DFT results

Calculations on a N dopant on an O site in wurtzite zinc oxide (1 out of 18) with HSE06 yield a calculated largest gap near E_F of 1.665 eV, a calculated energy of the lowest unoccupied state relative to the highest occupied state of 0.000 eV, a total spin moment m_s of the cell of 1 μB and a highest spin moment of any atom of 0.449 μB. Experiment gives undoped ZnO (P63mc) a band gap of 3.37 eV (300 K).

Calculations on the neutral Li vacancy in alpha-lithium aluminate [R-3m] (supercell size: 64 atoms) with RPBE yield a calculated largest gap near E_F of 6.603 eV and a calculated energy of the lowest unoccupied state relative to the highest occupied state of 0.000 eV.

Calculations on a Sb dopant on a Te site in rock-salt strontium telluride (1 out of 16) with LDA yield a calculated largest gap near E_F of 1.768 eV and a calculated energy of the lowest unoccupied state relative to the highest occupied state of 0.000 eV. In experiments on undoped SrTe (Fm-3m), the smallest direct gap is 3.6 eV (optical spectroscopy).

With PBE0, we obtain for SnSi2Ge3 [P3m1] a calculated largest gap near E_F of 0.314 eV and a calculated energy of the lowest unoccupied state relative to the highest occupied state of 0.314 eV.

With HSE06, we obtain for a neutral native Se interstitial in zinc-blende beryllium selenide [F-43m] (supercell size: 54 atoms) a calculated largest gap near E_F of 2.670 eV and a calculated energy of the lowest unoccupied state relative to the highest occupied state of 2.670 eV. Experimentally, undoped BeSe (F-43m) has a band gap of 4.2 eV.

With PBE, we obtain for neutral In on the Ga site (site 1 of 2) in ordered In0.5GaAl0.5S3 [R3] (supercell size: 30 atoms) a calculated largest gap near E_F of 1.271 eV and a calculated energy of the lowest unoccupied state relative to the highest occupied state of 1.271 eV.

With HSE06, we obtain for a Cu dopant on a Cd site in cadmium chloride [P-4m2] (1 out of 8) (remark: doubtful) a calculated largest gap near E_F of 2.491 eV. Experimentally, undoped CdCl2 (phase not stated) has a band gap of 6.7 eV (35 K, approximate, onset of interband transition above exciton peak, reflectance).

With PBE, we obtain for the neutral Se vacancy (site 4 of 4) in ordered Sn0.25Ge0.75Se [Pm] (supercell size: 32 atoms) a calculated largest gap near E_F of 0.488 eV and a calculated energy of the lowest unoccupied state relative to the highest occupied state of 0.488 eV.

Calculations on an Al dopant on a Ge site (site 1 of 3) in ordered Sn0.5Ge1.5SiN4 [Pm] (x_Al = 16.7%) with LAK (remark: doubtful: the moment doesn't fit the electron count, so bands are partly filled on this k-mesh) yield a calculated largest gap near E_F of 2.781 eV and a calculated energy of the lowest unoccupied state relative to the highest occupied state of 0.000 eV.

Calculations on a Cd dopant on a Ga site (site 1 of 2) in ordered Ga0.25Al0.75N [Cm] (1 out of 4) with LAK yield a calculated largest gap near E_F of 3.374 eV and a calculated energy of the lowest unoccupied state relative to the highest occupied state of 0.020 eV. In the lab, Ga0.25Al0.75N (alloy, P63mc) shows a band gap of 5.2 eV (film, doped, 295 K, photoluminescence).

Calculations on a neutral P vacancy in Al5PAs4 [R3m] (40-atom cell) with PBEsol (remark: doubtful) yield a calculated largest gap near E_F of 0.243 eV.

Calculations on a Cd dopant on a Ga site (site 3 of 3) in ordered In0.25Ga0.75P [R3m] (+3% (0001) biaxial strain ({111} of the parent cubic lattice), 1 out of 12 replaced) with WC yield a calculated largest gap near E_F of 0.625 eV and a calculated energy of the lowest unoccupied state relative to the highest occupied state of 0.000 eV.

With HSE06@PBE, we obtain for a neutral Te vacancy (next to 3 Bi and 3 Ge) in a sheet of GeBi2Te4 (under +3% of biaxial strain in its plane, 28-atom cell) (remark: doubtful: the step to a band edge, which was taken from another method's bands, may not hold here) a calculated largest gap near E_F of 0.466 eV and a calculated energy of the lowest unoccupied state relative to the highest occupied state of 0.466 eV.

Calculations on the neutral Pb vacancy in PbCaF4 [R-3m] (in-plane biaxial strain of -1%, (0001) orientation (pseudocubic {111}), 24-atom simulation cell) with HSE06@PBE yield a calculated largest gap near E_F of 3.477 eV and a calculated energy of the lowest unoccupied state relative to the highest occupied state of 2.376 eV.

Calculations on BiSbS3 [Cm] with rev-vdW-DF2 yield a calculated largest gap near E_F of 0.623 eV and a calculated energy of the lowest unoccupied state relative to the highest occupied state of 0.623 eV.

With HSEsol, we obtain for a Cr dopant on a Mo site (site 3 of 3) in ordered W0.25Mo0.75S2 [Pmm2] (x_Cr = 16.7%) (remark: doubtful) a calculated largest gap near E_F of 1.055 eV and a calculated energy of the lowest unoccupied state relative to the highest occupied state of 1.055 eV.

Calculations on Ge substituting for Si in Zn2SnSiO6 [P21/c] (1 in 4) with PBEsol yield a calculated largest gap near E_F of 1.957 eV and a calculated energy of the lowest unoccupied state relative to the highest occupied state of 1.957 eV.

With HSE06, we obtain for the neutral Ge vacancy (site 2 of 2) in ordered Sn0.25Ge0.5Si0.25O2 [P2] (supercell size: 24 atoms) a calculated largest gap near E_F of 1.488 eV, a calculated energy of the lowest unoccupied state relative to the highest occupied state of 1.149 eV, a total spin moment m_s of the cell of 4 μB and a highest spin moment of any atom of 0.731 μB.

With PBEsol, we obtain for a Cu dopant on a Zn site (site 1 of 3) in Zn3Cd4BeTe8 [Pm] (1 out of 6) a calculated largest gap near E_F of 1.046 eV and a calculated energy of the lowest unoccupied state relative to the highest occupied state of 0.000 eV.

With HSE06+D3(BJ), we obtain for a neutral Cd-on-Zn antisite (site 1 of 2) in Mg3CdZn2O6 [P3m1] (36-atom cell) a calculated largest gap near E_F of 2.392 eV and a calculated energy of the lowest unoccupied state relative to the highest occupied state of 2.392 eV.

Calculations on zinc-blende Si0.5Ge0.5 with PBEsol yield a calculated largest gap near E_F of 0.463 eV and a calculated energy of the lowest unoccupied state relative to the highest occupied state of 0.463 eV. When Si0.5Ge0.5 (alloy, amorphous) is measured, the optical gap is 1.43 eV (film, hydrogenated a-Si,Ge:H, about 50 at.% Ge, magnetron sputtered, Tauc plot).

Calculations on the neutral S vacancy (site 3 of 5) in Zn3Mg3S5Se [P3m1] (supercell size: 36 atoms) with r²SCAN yield a calculated largest gap near E_F of 2.054 eV and a calculated energy of the lowest unoccupied state relative to the highest occupied state of 2.054 eV.

With r²SCAN, we obtain for a neutral O vacancy in RbO3Cl [R3m] (35-atom cell) a calculated largest gap near E_F of 3.788 eV and a calculated energy of the lowest unoccupied state relative to the highest occupied state of 3.788 eV.

Calculations on KSbP2S7 [C2] with HSE06@PBE yield a calculated largest gap near E_F of 2.969 eV and a calculated energy of the lowest unoccupied state relative to the highest occupied state of 2.969 eV.